## Hf2ZrCN2 in #71
optPBE-vdW results
mean density of states in a window of roughly ±0.2 eV centred on EF: 0.275 states/eV per atom

## KAuSe in #63
HSE06 results
atomic volume: 31.6 Å^3/atom
measured: volume 29.27 Å³/atom (diffraction)

## (110)-oriented PdPt3Ge2 surface in #26, d_slab = 9.9 Å
PBEsol results
WF: 4.94 eV

## orthorhombic BaTiO3, Ti-site Er (ErTi), 1 out of 8
SevenNet-l3i5 (machine-learned potential) results
substitutional energy: 0.86 eV

## TaCo2Ni in #166
PBEsol results
bulk modulus: 266 GPa

## (010)-oriented Mg2Cd2HgS5 surface in #8, d_slab = 4.1 Å
HSE06 results
nearest-neighbor distance averaged over all atoms: 2.396 Å
vertical distance between the film's topmost and bottommost nuclei: 2.655 Å
shortest interatomic distance: 2.367 Å

## Ni7Sn8 in #10, neutral Sn vacancy defect (VSn) (next to 5 Ni and 1 Sn), 30-atom host supercell
HSE06 results
mean density of states in a window of roughly ±0.4 eV centred on EF: 0.346 states/eV per atom

## CrSeI in #11, freestanding sheet, 1 monolayer
r2SCAN+rVV10 results
calculated electronic band gap: 1.16 eV

## La3CoGa3Ge2 in #189
MACE-MPA-0 (machine-learned potential) results
Voigt–Reuss–Hill shear modulus: 30.40 GPa
aggregate Young's modulus Y (VRH): 78.54 GPa
stiffness matrix element C11: 77.63 GPa
stiffness matrix element C12: 48.86 GPa
stiffness matrix element C13: 47.45 GPa
stiffness matrix element C33: 140.4 GPa

## Ag12SiGeS2O16 in I-4m2
r2SCAN results
ρ: 6.483 g/cm3
nearest-neighbor distance averaged over all atoms: 1.844 Å
length of lattice vector a: 6.953 Å
c: 18.18 Å
average bond length from Si to its 4 closest atoms: 1.645 Å
average bond length from Ge to its 4 closest atoms: 1.767 Å

## (100)-oriented SrNi2Ga2 surface in #129, d_slab = 6.3 Å
r2SCAN results
surface energy: 1.05 J m-2

## Ta5Mo in #123
HSE06 results
mean density of states in a window of roughly ±0.2 eV centred on EF: 0.941 states/eV per atom

## KTlS in P21/m
HSE06 results
atomic volume: 32.5 Å^3/atom

## LuNiGa2 in #63
PET-OMat-S (machine-learned potential) results
heat of formation: -0.64 eV atom⁻¹

## Sr2Rh3Sb4 in #69
HSEsol results
mean density of states in a window of roughly ±0.2 eV centred on EF: 0.503 states/eV per atom

## (010)-oriented SnBiSe3 surface in #11, d_slab = 6.0 Å
MS1 results
WF: 4.91 eV

## CrPSe4 in #2, neutral Li interstitial (Li_i), 36-atom cell, chemical potentials of the pure elements
LDA results
remark: doubtful: it includes the strain energy of another functional's geometry
formation energy E_f: -1.37 eV

## MgHfTi2C in #123
r2SCAN results
mean density of states in a window of roughly ±0.4 eV centred on EF: 0.560 states/eV per atom

## LiFeC2O6 in #148, O-site P (PO), 1 out of 24
PBEsol results
remark: not the ground state
total spin moment per cell: 17 Bohr magnetons
maximum atom-resolved spin moment: 3.805 Bohr magnetons

## CsRb3Cd4O2Se4 in #1
PBEsol results
conduction-band effective mass: 0.20 m_0

## CaLaPd2As2 in #164, neutral Ca vacancy defect (VCa), 24-atom cell, chemical potentials of the pure elements
HSE06 results
remark: doubtful: it includes the strain energy of another functional's geometry
formation energy E_f: 4.39 eV

## (110)-oriented chalcopyrite Ga2AsSb surface, d_slab = 4.2 Å
MACE-MPA-0 (machine-learned potential) results
surface energy: 0.42 J m-2

## Pb5Se2Te3 in #71
r2SCAN+rVV10 results
atomic volume: 32.1 Å^3/atom

## Ta2Mo2S3Se5 in #156, neutral S antisite on the Se site (SSe) (site 1 of 5), 48-atom cell, chemical potentials of the pure elements
TM results
remark: doubtful: it includes the strain energy of another functional's geometry
formation energy E_f: -0.31 eV

## (100)-oriented SnTe5 surface in #10, d_slab = 5.5 Å
LDA results
remark: doubtful: the gap is so narrow that the bands may be crossed or inverted
calculated electronic band gap: 0.09 eV

## (100)-oriented NbSn2 surface in #139, d_slab = 9.1 Å
AM05 results
WF: 4.03 eV

## Sr2CuO2Br in #166
PBEsol+U+D3 results
calculated electronic band gap: 2.83 eV

## (010)-oriented TiNiGe surface in #62, d_slab = 5.6 Å
PBEsol results
surface energy: 2.46 J m-2

## (111)-oriented Ba2OsH6 surface in #225, d_slab = 4.6 Å
N12-SX results
calculated electronic band gap: 1.77 eV

## SnPbO3 in #148
rVV10 results
remark: doubtful: it relaxed to a cell whose proportions differ from the given one's by over 8%
bulk modulus: 58 GPa

## ZrMo2O8 in #164, Mo-site Au (AuMo), Au doping level: 16.7%
SCAN+rVV10 results
calculated maximum bandgap in the neighbourhood of the Fermi energy: 2.516 eV
calculated gap between the highest occupied and lowest unoccupied levels: 0.769 eV

## (001)-oriented LiCdBO3 surface in #2, d_slab = 16.5 Å
r2SCAN results
IP: 6.18 eV